Calculated properties

| Formula | Functional | Result | measured |
|---|---|---|---|
| D023 zirconium trialuminide | BLYP | formation energy from the elements -0.5 eV atom⁻¹ | formation enthalpy -196 kJ/mol (Knudsen effusion) |
| europium iron garnet (EuIG) | r²SCANh | volume 12 A^3/atom | volume 12.20 Å³/atom (diffraction) |